First-principles data

ZnO2 (space group Pa-3) by QSGW -> computed electronic band gap 6.13 eV [expt.: ZnO2 (Pa-3): band gap = 4.6 eV (nanostructure, optical absorption)]
CaPtLi2 (space group P4/mmm) by DFT (PBEsol) (remark: without LO-TO splitting) -> highest optical phonon frequency at Γ 399 1/cm
intermetallic Hf<sub>2</sub>WAl<sub>3</sub> (space group R-3m) by AM05 -> volume 17.1 Å³ per atom
scandium indium nitride (ScInN<sub>2</sub>) (space group C2/m), +1.2% [001] uniaxial strain by PBEsol on HSE06 bands with spin–orbit coupling -> spherically averaged electron mobility μ<sub>n</sub> (300 K) 313.9 cm² V⁻¹ s⁻¹, electron mobility μ<sub>e</sub> in the loading direction at room temperature 256.7 cm² V⁻¹ s⁻¹, average electron mobility perpendicular to the stress at room temperature 342.5 cm² V⁻¹ s⁻¹, direction-averaged hole drift mobility at room temperature 71.62 cm² V⁻¹ s⁻¹, 300 K mobility of holes in the loading direction 68.56 cm² V⁻¹ s⁻¹, average hole mobility perpendicular to the stress at room temperature 73.16 cm² V⁻¹ s⁻¹
coesite (SiO2) (space group C2/c) by r2SCAN meta-GGA -> average electronic part of the relative permittivity 2.538, directionally averaged long-wavelength refractive index 1.593 [expt.: refractive index = 1.59 (coesite, mean of principal indices); SiO2 (amorphous): electronic permittivity = 2.13]
manganese iron silicide (MnFe<sub>2</sub>Si) (space group Fm-3m), sheared by +3.6% between the [110] and [001] axes by r2SCAN meta-GGA -> magnetization M 0.75 μ_B/atom [expt.: unstrained MnFe2Si (L2_1, Fm-3m): saturation moment per atom = 0.583 μB]
NaPN<sub>2</sub> (space group I-42d), constrained to the CuPN<sub>2</sub> lattice by M06 -> computed electronic band gap 6.84 eV
intermetallic Ta<sub>7</sub>Pt (space group I4/mmm), [100] axis strained by -1.5%, remaining dimensions unchanged by r2SCAN meta-GGA -> lowest Γ-point phonon frequency excluding acoustic modes (imaginary reported as negative) 103.2 1/cm
intermetallic MgMnAl (space group Pmmm) by r2SCAN meta-GGA -> magnetization M 1.03 μ_B/atom
NbWAs2P2 (space group Cm) by DFT-LDA -> density of electronic states g(E) within roughly 0.2 eV on either side of the Fermi level 0.444 states/eV per atom
intermetallic Co<sub>2</sub>NiAl<sub>3</sub> (space group C2/m) by r2SCAN meta-GGA (remark: without LO-TO splitting) -> highest optical phonon frequency at Γ 416 1/cm
Al<sub>3</sub>Ga<sub>2</sub>P<sub>3</sub>Se<sub>3</sub> (space group Pmm2) by DFT (PBEsol) (remark: doubtful) -> average electronic part of the relative permittivity 8.105, directionally averaged long-wavelength refractive index 2.847